formula, symmetry, case, method, remark, result, experiment
Pd-Pt-Cu compound Pd₃PtCu₄, "P4/mmm, no. 123", P4/mmm order with 33% unlike pairs, r2SCAN+SOC, -, average volume per atom 13 Å³/atom, -
NaAuTe₂ (sodium gold telluride), "C2/m, no. 12", +1% biaxial strain in the (001) plane, PET-OMat-S (machine-learned potential), -, average volume per atom 33 Å³/atom, -
Hf6NO, P-3, -, mBEEF, -, electronic DOS in a window of about ±0.4 eV centered on the Fermi energy 0.521 states/eV per atom, -
Ba₃CaTe₄ (barium calcium telluride), "P4/mmm, no. 123", -, LDA, -, bulk modulus B 36 GPa, -
Sc-Rh-Pd compound Sc₅RhPd₄, "P4/mmm, no. 123", +2% biaxial strain in the (100) plane, MACE-MPA-0 (machine-learned potential), -, ΔE vs. the undeformed cell 5.707 meV atom⁻¹; mean in-plane stress (negative in compression) 2.559 GPa, -
AgAuAl, Fmm2, -, SCAN, -, electronic DOS in a window of about ±0.4 eV centered on the Fermi energy 0.230 states/eV per atom, -
Sr₂RhNiSi₂ (strontium rhodium nickel silicide), "P4̄m2, no. 115", -, HSE, -, electronic DOS in a window of about ±0.2 eV centered on the Fermi energy 0.397 states/eV per atom, -
WAs (tungsten arsenide), "P4/nmm, no. 129", on the lattice of WSi, r2SCAN-L, -, calculated energy band gap 0.0 eV, -
Fe-Pd-Pt-Ni compound Fe₂Pd₃Pt₂Ni, "Amm2, no. 38", -4.5% uniaxial strain along [010], GGA-PBEsol, -, a 2.685 Å; b-axis lattice constant 5.131 Å; unit cell dimension c 15.41 Å; density 13.76 g/cm3; average nearest-neighbor distance ⟨dNN⟩ 2.529 Å; min. Fe–1NN distance 2.461 Å, -
AuRhO₂ (gold rhodium oxide), "R3̄m, no. 166", -, r²SCAN, doubtful: two programs disagree under PBEsol, 193 nm refractive index 1.823, -
In₂Al₃As₄Bi, "I4̄m2, no. 119", -, r²SCAN, -, calculated energy band gap 0.7 eV, -
Mo4Te5S3, Cm, -, r2SCAN+rVV10, -, ΔEf -0.6 eV atom⁻¹, -
Ta₆CuP₂ (tantalum copper phosphide), "P6̄2m, no. 189", -, PET-MAD-S 1.6 (machine-learned potential), -, lowest Γ-point phonon frequency excluding acoustic modes (imaginary reported as negative) -37.41 cm^-1, -
Al₅InSb₂As₄, "P3m1, no. 156", -, GGA-PBEsol, -, onset of the high-absorption region (α ≥ 10/μm) 2.089 eV; reflectance at 589 nm 39.12 %; 589 nm refractive index 4.281; extinction coefficient at 589 nm 0.489; 193 nm refractive index 0.915; extinction coefficient at 193 nm 2.394, -
C₇H₁₀O₅, "P2₁, no. 4", at 3 GPa, rVV10, -, average volume per atom 8 Å³/atom, "C7H10O5 (P21) at ambient pressure: volume = 8.64 Å³/atom (293 K, diffraction)"
Cd2PbS3, I4/mmm, on the lattice of Cd2HgS3, r²SCAN, -, average nearest-neighbor distance ⟨dNN⟩ 2.682 Å; average Pb-site bond length (6 nearest neighbors) 2.776 Å, -